crystal & space group & case & theory & remark & result & experiment \\
\hline
zircon-type HfSiO4 & - & start: r²SCAN & G0W0@r2SCAN & - & lowest direct r2SCAN+G0W0 bandgap 8.62 eV; G₀W₀/r²SCAN gap difference E_g(direct) − E_g(fundamental) 0.37 eV & - \\
tetragonal Sc4MgPt5 & P4/mmm & - & DFT-r2SCAN & - & rigidity modulus 44 GPa; E 119 GPa & - \\
monoclinic Au3SnP7 & P2_1/m & - & DFT-r2SCAN & - & theoretical band gap 0.1 eV & - \\
LaNi3Ge2 & Imma & (121) surface, no spin & DFT-r2SCAN & - & surface energy per unit area 1.1 J/m^2 & - \\
hcp Ni & P63/mmc & interstitial H & DFT-r2SCAN & - & E_bind (single H interstitial) -0.13 eV; volume change on inserting one H atom 2.1 Å^3 & - \\
ZnGeAsP & I212121 & - & r2SCAN+rVV10, without spin-orbit coupling, averaged at 300 K, over all directions & - & average effective mass of holes 0.36 m0 & - \\
rhombohedral Ti5Hg2C3 & R-3m & - & DFT-PBEsol & - & bulk modulus B 157 GPa & - \\
orthorhombic SmMnSi2 & Cmcm & - & DFT-r2SCAN & - & average volume per atom 18 Å³/atom & - \\
Heusler Co2FeGa & - & (110) face & DFT-r2SCAN & - & r2SCAN molecular adsorption energy of H2O -0.41 eV & - \\
rhombohedral Dy2Fe12Al5 & R3m & (0001) face & DFT-r2SCAN & - & surface energy per unit area 1.9 J/m^2 & - \\
hexagonal Ta3SiC2 & P6_3/mmc & neutral missing Si atom (v_{Si}), Si-rich regime & DFT-r2SCAN & - & defect formation enthalpy ΔH_f 0.6 eV & - \\
monoclinic Ca2BiScO6 & P2_1/c & - & r2SCAN+rVV10 & - & bulk modulus B 149 GPa & - \\
chalcopyrite Ga2AsP & - & - & HSE06+D3 & - & formation energy from the elements -0.5 eV atom⁻¹ & - \\
ThSi2-type YSi2 & I4_1/amd & - & DFT-r2SCAN & - & average volume per atom 19 Å³/atom & YSi2 (P6/mmm): volume 17.71 Å³/atom (diffraction) \\
Ti2WGa & Fm-3m & (111) surface & DFT-r2SCAN & - & surface energy per unit area 2.4 J/m^2 & - \\
Mg8Be7SnTe16 & I-4 & - & HSEsol & - & average volume per atom 28 Å³/atom & - \\
cubic HgCd3Te4 & P-43m & - & DFT-r2SCAN & - & clamped-ion permittivity ε_∞ computed with the r2SCAN functional 8.77 & - \\
Ca8Pt7VF48 & R-3 & - & r2SCAN0 & the magnetic order is undecided & magnetic moment per atom 0.0 μ_B/atom & - \\
tetragonal Tl4HgI6 & P4/mnc & - & DFT-HSE06 & - & theoretical direct band gap 1.79 eV; theoretical band gap with SOC 1.69 eV & - \\
Hg2CdTeSe2 & Cmc21 & - & HSE06 with spin-orbit coupling & - & overall single-axis fraction of the VBM spin texture (HSE06) 55 %; CBM spin splitting (HSE06) 9 meV; HSE06 k-linear spin-splitting coefficient at the CBM 1.14 eV Å; Rashba contribution to the spin texture at the conduction band edge (HSE06) 100 %; proportion of conduction band edge spin polarization along one axis, HSE06 hybrid functional 57 %; HSE06-calculated overall uniaxial share of spin polarisation at the conduction band edge 57 % & - \\
triclinic SrLa17Sc6O36 & P1 & (01-1) face & DFT-r2SCAN & - & surface energy per unit area 1.1 J/m^2 & - \\
orthorhombic CuGaTeSe & I2_12_12_1 & Co-for-Ga substitution (Co_{Ga}) & the study of a defect (r2SCAN+rVV10, against HSE06's band edges) & - & mid-gap defect formation energy in the most favourable chemical-potential limit 0.23 eV & - \\
orthorhombic SrZrO3 & Pnma & - & r2SCAN+rVV10 & - & interband spacing to the next-higher band at the electron band edge 0.07 eV; minimum splitting between the top two valence bands near the VBM 0.00 eV; effective hole mass m_h* along the direction of smallest mass 3.57 m0; largest principal effective mass of holes 4.79 m0; absolute VBM offset between spin channels 0.00 eV; energy separation between the highest and second-highest valence bands at the VBM k-point 0.12 eV & - \\
orthorhombic YTa2N4 & Cmcm & (131) face & DFT-r2SCAN & - & surface energy per unit area 1.7 J/m^2 & - \\